compound & symmetry & case & expt. & method & remark & result \\
\hline
Zr4S4Se3Te & P3m1 & - & - & rev-vdW-DF2 & - & D(E) averaged from about 0.4 eV below to about 0.4 eV above E$_F$ 0.220 states/eV per atom \\
FeCoMn & Pnma & uniaxial [010] strain of +2%, laterally clamped & - & DFT-HSE06 & - & D(E) averaged from about 0.4 eV below to about 0.4 eV above E$_F$ 0.641 states/eV per atom; strain energy per atom 7.118 meV/atom; applied uniaxial stress (σ > 0 for tension) 11.44 GPa \\
V$_2$MoSe$_8$ & Cmm2 & - & - & LAK & - & D(E) averaged from about 0.4 eV below to about 0.4 eV above E$_F$ 0.364 states/eV per atom \\
Ti$_2$W$_2$SSe$_7$ & P3m1 & - & - & SOGGA & - & D(E) averaged from about 0.4 eV below to about 0.4 eV above E$_F$ 0.299 states/eV per atom \\
VNb$_2$Mn$_3$ & I4/mmm & - & - & DFT-r2SCAN & - & D(E) averaged from about 0.4 eV below to about 0.4 eV above E$_F$ 0.392 states/eV per atom \\
Sn$_2$Si$_5$C$_4$Ge$_3$ & R3m & 1 GPa & - & TM & - & D(E) averaged from about 0.4 eV below to about 0.4 eV above E$_F$ 0.193 states/eV per atom \\
Nb$_4$CO$_2$N & P4/mmm & - & - & DFT-PBEsol & - & D(E) averaged from about 0.4 eV below to about 0.4 eV above E$_F$ 0.526 states/eV per atom \\
Mg$_8$Pd$_2$Ag$_4$SnSi & C2/m & - & - & mTASK & - & D(E) averaged from about 0.4 eV below to about 0.4 eV above E$_F$ 0.237 states/eV per atom \\
Co$_{12}$PdRu$_3$ & P$\bar{6}$m2 & - & - & DFT (LDA) & - & D(E) averaged from about 0.4 eV below to about 0.4 eV above E$_F$ 1.266 states/eV per atom; spin polarization around the Fermi energy -6.02 %; maximum site-projected spin moment 1.537 μ_B \\
copper aluminate spinel & - & under uniaxial strain of +0.5% in the [001] direction & - & DFT-PBEsol & - & D(E) averaged from about 0.4 eV below to about 0.4 eV above E$_F$ 0.484 states/eV per atom; spin polarization around the Fermi energy -69.49 %; maximum site-projected spin moment 0.635 μ_B; strain energy per atom 0.033 meV/atom; applied uniaxial stress (σ > 0 for tension) 0.412 GPa \\
Cd$_6$SnSSe$_6$ & R3m & - & - & r2SCAN-L & - & D(E) averaged from about 0.4 eV below to about 0.4 eV above E$_F$ 0.092 states/eV per atom \\
CaNi$_2$Pd$_2$Al$_6$ & Amm2 & in the CaNi$_2$Pd$_2$Ga$_6$ lattice & - & r2SCAN-L & - & D(E) averaged from about 0.4 eV below to about 0.4 eV above E$_F$ 0.385 states/eV per atom \\
Cd$_5$HgO$_6$ & C2/m & ε$_{biax}$ = +0.8% in the (001) plane & - & DFT-r2SCAN & - & D(E) averaged from about 0.4 eV below to about 0.4 eV above E$_F$ 0.251 states/eV per atom; strain energy per atom 1.002 meV/atom; half-trace of the in-plane stress tensor (compression negative) 1.549 GPa \\
Sc$_4$Rh$_8$Zn$_2$InGa & I4/mmm & - & - & DFT (LDA) & - & D(E) averaged from about 0.4 eV below to about 0.4 eV above E$_F$ 0.343 states/eV per atom \\
SnZr$_3$Se$_6$Te$_2$ & P3m1 & 4.5 GPa & - & LDA+SOC & - & D(E) averaged from about 0.4 eV below to about 0.4 eV above E$_F$ 0.286 states/eV per atom \\
L10 PtFe & P4/mmm & - & ordered moment = 2.8 μB (for Fe, by neutron diffraction, on a bulk sample) & LAK & not the ground state & D(E) averaged from about 0.4 eV below to about 0.4 eV above E$_F$ 0.773 states/eV per atom; maximum site-projected spin moment 3.471 μ_B \\
Ti$_3$HfMn$_4$ & Fmmm & in the Ti$_3$TaMn$_4$ lattice & - & DFT-HSE06 & doubtful: the average over energy may be far from the value at the Fermi level itself, and can even change the other way & D(E) averaged from about 0.4 eV below to about 0.4 eV above E$_F$ 1.038 states/eV per atom \\
Ag$_8$In$_3$Sb & R3m & - & - & DFT-r2SCAN & doubtful: the k-mesh, or the interpolation on it, may be too coarse & D(E) averaged from about 0.4 eV below to about 0.4 eV above E$_F$ 0.268 states/eV per atom \\
Sc$_2$Al$_6$AsP$_3$ & Amm2 & - & - & DFT-r2SCAN & - & D(E) averaged from about 0.4 eV below to about 0.4 eV above E$_F$ 0.284 states/eV per atom \\
Zr2Cr2AlC3 & P63/mmc & on the lattice of Ti2Cr2AlC3 & - & EV93 & - & D(E) averaged from about 0.4 eV below to about 0.4 eV above E$_F$ 0.539 states/eV per atom \\
Ge3Si2C & P3m1 & +2% biaxial strain in the (10-10) plane, other dimensions held & - & GFN1-xTB (tight binding) & - & D(E) averaged from about 0.4 eV below to about 0.4 eV above E$_F$ 0.210 states/eV per atom; strain energy per atom 9.038 meV/atom; half-trace of the in-plane stress tensor (compression negative) 3.537 GPa \\
Ti$_4$RuFe$_3$ & I4/mmm & 8 GPa & - & DFT-PBEsol & doubtful: the average over energy may be far from the value at the Fermi level itself, and can even change the other way & D(E) averaged from about 0.4 eV below to about 0.4 eV above E$_F$ 0.443 states/eV per atom \\
Mg$_2$Al$_2$FeS$_6$ & C2/m & - & - & PBEsol+SOC & - & D(E) averaged from about 0.4 eV below to about 0.4 eV above E$_F$ 0.343 states/eV per atom; maximum site-projected spin moment 3.336 μ_B; largest magnitude of the atomic orbital moment μ$_L$ 0.127 μ_B \\
In4Al2NSb5 & Pm & - & - & DFT-HSE06 & - & D(E) averaged from about 0.4 eV below to about 0.4 eV above E$_F$ 0.104 states/eV per atom \\